First-principles data

MnF6 in R-3 by rVV10 => net moment 0.14 μB/atom
AgBiCa in P-6m2, on the lattice of CaAgSb by DFT-HSE06 => density of states within about 0.2 eV of the Fermi level 0.190 states/eV per atom
InSc2Se4Tl in P2/m by r²SCANh => computed band gap 1.01 eV
Mg3P4Pd3 in P-43m, on the lattice of Mg3Cu3P4 by DFT (LDA) (remark: doubtful) => density of states within about 0.2 eV of the Fermi level 0.409 states/eV per atom
Mg2Y2MnS6 in C2/m by MACE-MPA-0 (machine-learned potential) => shear modulus (Hill average) 31.26 GPa, Young's modulus (Hill average) 78.35 GPa, Poisson's ratio (Hill average) 0.253, longitudinal speed of sound in a polycrystal 5.311 km/s, transverse speed of sound in a polycrystal 3.053 km/s, elastic Debye temperature 364.1 K
Hf2Ge in I4/mcm, +1.5% uniaxial strain along [001] by DFT-PBEsol => computed band gap 0.00 eV; vs experiment: unstrained Hf2Ge (I4/mcm): band gap 0 eV (metallic, no gap)
GaTaO4 in P1 by PET-MAD-S 1.6+D3(BJ) (machine-learned potential) => shear modulus (Hill average) 54.15 GPa, Young's modulus (Hill average) 147.3 GPa, Poisson's ratio (Hill average) 0.360, longitudinal speed of sound in a polycrystal 5.958 km/s, transverse speed of sound in a polycrystal 2.789 km/s, elastic Debye temperature 402.7 K
F6PdZr in R-3 by DFT-PBEsol (remark: doubtful: it relaxed to a cell whose proportions differ from the given one's by over 8%) => reflectance at 589 nm 1.356 %, refractive index at 589 nm 1.263, extinction coefficient at 589 nm 0.015, refractive index at 193 nm 1.438, extinction coefficient at 193 nm 0.184
Ge5Nb2SiTa in C2, -1.2% biaxial strain in the (001) plane by DFT-r2SCAN => lattice constant a 4.886 Å, lattice constant b 8.462 Å, lattice constant c 6.760 Å, density 9.006 g/cm³, mean distance to the nearest neighbour 2.632 Å, shortest distance from Nb to its first shell of neighbours 2.639 Å
HfPtS3Te in P3m1, +3% uniaxial strain along [0001] by MN15-L => median energy of the optical transitions 3.271 eV
Ge3Mg4Sr in P4/mmm by DFT-PBEsol => energy of formation -0.41 eV/atom
Fe2MoPt3 in P4/mmm by MACE-MPA-0 (machine-learned potential) => energy of formation -0.27 eV/atom
HfVNi4Si4 in Cmmm by DFT-PBEsol => density of states within about 0.2 eV of the Fermi level 0.672 states/eV per atom
C6Si3TaTi2 in P3m1 by r²SCAN+rVV10 => reflectance at 589 nm 35.81 %, refractive index at 589 nm 3.804, extinction coefficient at 589 nm 0.792, refractive index at 193 nm 1.836, extinction coefficient at 193 nm 1.880
CaO4S in I41/a, on the lattice of CaSeO4 by DFT-r2SCAN => hole mass (harmonic mean over directions) 4.963 m_e
Mn2NiS4 in C2/m by WC (remark: not the ground state) => density of states within about 0.2 eV of the Fermi level 0.715 states/eV per atom, spin polarisation near the Fermi level 9.53 %, largest spin moment on one atom 1.169 μB
Mg2Pb3S4Se in Imm2 by DFT-HSE06 => computed smallest direct gap 1.356 eV
CsNaO6Ta2 in Amm2 by DFT (LDA) (remark: doubtful: it includes the strain energy of another functional's geometry) => energy of formation -2.87 eV/atom
infinite-layer CuO2Sr, at 4 GPa by OFR2 => density of states within about 0.2 eV of the Fermi level 0.173 states/eV per atom, mean Fermi velocity 6.911 10⁵ m/s
NaNbO3 in P4mm, +1.8% shear strain between [001] and [110] by TASK (remark: doubtful) => mean electron mass 0.50 m_e
NiPt5Si2Sn in I-4m2 by DFT-PBEsol => energy of formation -0.59 eV/atom
O4SnTi in Cc by DFT-PBEsol => computed smallest direct gap 3.960 eV
PZn4 in Pm-3m by PET-OMAD-S (machine-learned potential) => elastic constant C11 129.7 GPa, elastic constant C12 22.07 GPa, elastic constant C44 -9.28 GPa
Pd4TaW in P4/mmm by SG4 => density of states within about 0.2 eV of the Fermi level 0.734 states/eV per atom, shear modulus (Hill average) 87.34 GPa, Young's modulus (Hill average) 231.9 GPa, elastic constant C11 373.2 GPa, elastic constant C12 100.7 GPa, elastic constant C13 190.7 GPa